First-principles data

We ran r²SCAN+rVV10 on PbSr (Cmcm) and found that its volume is 35.8 Å³/atom. As measured, it has a volume of 35.66 Å³/atom (diffraction).
We ran phonons alone in r²SCAN, at 300 K on Nb3Re (P4/mmm) and found that its mean free path of electrons at 300 K in r2SCAN is 13.0 nm.
When AgAl2AuTe4 (I-4) is calculated with mBJ, the computed excess of the least direct gap over the band gap in mBJ is 0.00 eV.
When BiF3 (R-3) is calculated with r²SCAN+rVV10 (remark: without LO-TO splitting), the highest zone-center phonon frequency is 434 cm-1.
When PbNb2CCl2 (P-3m1) is calculated with r²SCAN+rVV10, the volume is 19.6 Å³/atom.
When La2S3 (Pnma) is calculated with r²SCAN+rVV10, the density is 4.98 g/cm³, the energy above competing phases is -77 meV/atom and the cohesive energy is 6.08 eV/atom. Experiment gives it a density of 4.93 g/cm³ (type A). Experiment gives La2S3 (phase not stated) a cohesive energy of 683.6 kcal/mol.
We ran r2SCAN on SeY (P63/mmc) and found that its density is 5.71 g/cm³, its cohesive energy is 5.27 eV/atom and its states at Fermi level is 0.564 per eV per atom.
When Br2Mo4O11 (C2) is calculated with a learned potential, harmonic, on a structure that the potential relaxed and DFT didn't, the lowest optical phonon at Γ (negative if imaginary) by a learned potential is 39 cm⁻¹, the highest phonon at Γ without the LO shift by a learned potential is 963 cm⁻¹, the lowest phonon among the waves that double the cell (negative if imaginary) by a learned potential is -51 cm⁻¹, the most imaginary phonon (negative, or 0 if there is none) by a learned potential is -51 cm⁻¹ and the top of the phonon spectrum by a learned potential is 1051 cm⁻¹.
We ran r2SCAN on LuS2Y (R-3m) and found that its formation energy is -2.17 eV/atom.
When SiTcZr (P-62m) is calculated with PBEsol, fully quasi-harmonic, the mean linear thermal expansion at 300 K in the full quasi-harmonic approximation by PBEsol is 6.4 10⁻⁶/K.
We ran optB86b-vdW on Ge2S2Sb2Se2Te (P-3m1) and found that its density is 5.46 g/cm³ and its energy above competing phases is 64 meV/atom.
When BiBr6Cs2Na (P-3m1) is calculated with r²SCAN+rVV10, the density is 4.53 g/cm³, the energy above competing phases is 12 meV/atom and the cohesive energy is 2.97 eV/atom.
We ran HSE06 on CuRb2S4Ta (Fddd) and found that its formation energy is -1.22 eV/atom.
When Au3Cs (I41/amd) is calculated with r2SCAN, the formation energy is -0.26 eV/atom.
When KSbZn (P4/nmm) is calculated with HSE06, the computed band gap is 0.00 eV.
We ran optB86b-vdW on AgTiO2F (I4/mcm) and found that its volume is 11.5 Å³/atom.
When YNbCo2Ge2Si2 (Immm) is calculated with r2SCAN, the volume is 15.4 Å³/atom.
We ran an independent-particle absorption spectrum (r²SCAN, shifted to HSE06's gap) on BaCuS3Sc (Cmcm) and found that its electronic permittivity by independent particles is 6.47, its long-wave birefringence by independent particles is 0.141, its long-wave refractive index by independent particles is 2.54, its spread of the onset of absorption between polarisations is 0.61 eV and its computed height of the onset of absorption above the band gap is 0.69 eV.
We ran r2SCAN on HfMg (P4/nmm) and found that its volume is 22.5 Å³/atom.
When Be2MgP2 (P-3m1) is calculated with PBEsol, quasi-harmonic to first order, the mean linear thermal expansion at 300 K by PBEsol is 11.1 10⁻⁶/K, the mean linear thermal expansion from 300 to 1000 K by PBEsol is 13.0 10⁻⁶/K, the mean Grüneisen parameter at 300 K by PBEsol is 1.27 and the thermal pressure coefficient at 300 K by PBEsol is 2.98 MPa/K.
We ran r2SCAN on BiPbRh4Y2 (R-3m) (remark: the magnetic order is undecided) and found that its largest atomic moment is 0.45 μB, its magnetisation is 0.00 T, its size of the spin polarisation at Fermi level is 0.0 % and its lead of parallel spins over the best other order is -2 meV per magnetic atom.
When LiMo3Se3 (P63/m) is calculated with r2SCAN, the formation energy is -0.70 eV/atom.
We ran r2SCAN on AgCu2PSe3S (Pmn21) and found that its computed band gap is 0.73 eV.
We ran r²SCAN+rVV10 on AgLiO6Ta2 (R3) and found that its formation energy is -2.60 eV/atom.